{"formula": "ordered Sn0.5Ge0.5S0.5Se0.5", "sg": "No. 156", "xc": "SevenNet-l3i5 (machine-learned potential)", "G_VRH [GPa]": 6.71, "E_Hill [GPa]": 18.77, "C11 [GPa]": 51.37, "C12 [GPa]": 41.46, "C13 [GPa]": 25.40, "C33 [GPa]": 26.32}
{"formula": "ordered Cd0.5Zn0.5O", "sg": "No. 26", "case": "+1% axial strain in the [001] direction", "xc": "RPBE", "strain energy [meV atom⁻¹]": 0.422, "applied uniaxial stress (σ > 0 for tension) [GPa]": 0.969}
{"formula": "Ca2NbPbO6", "sg": "P4/mmm", "xc": "MACE-MPA-0 (machine-learned potential)", "E_form [eV/atom]": -2.23}
{"formula": "3R-WS2", "sg": "R3m", "lab value": "WS2 (P63/mmc): Young's modulus = 302.4 GPa (monolayer)", "xc": "PBE+D3(BJ)", "G_VRH [GPa]": 48.86, "E_Hill [GPa]": 117.5, "C11 [GPa]": 255.1, "C12 [GPa]": 55.00, "C13 [GPa]": 15.14}
{"formula": "γ-Si3N4", "sg": "Fd-3m", "lab value": "band gap = 4.8 eV (cubic spinel, powder, soft X-ray absorption and emission spectroscopy)", "xc": "PBE0@PBE", "calculated lowest direct bandgap [eV]": 5.450}
{"formula": "titanium dioxide", "sg": "No. 136", "case": "lattice fixed to that of VO2", "xc": "LDA", "minimum optical phonon frequency ω_min at the Γ point (imaginary modes negative) [1/cm]": 24.45}
{"formula": "Zr2Rh4AlSb", "sg": "R-3m", "case": "+2% biaxial strain in the (0001) plane, other dimensions held", "xc": "r²SCAN", "mean nearest-neighbour distance [Å]": 2.647, "shortest Sb nearest-neighbour distance [Å]": 2.934, "longest Sb–neighbour distance in the first coordination sphere [Å]": 3.278}
{"formula": "Ba2SnTiO6", "sg": "No. 123", "xc": "PBEsol", "E_form [eV/atom]": -2.73}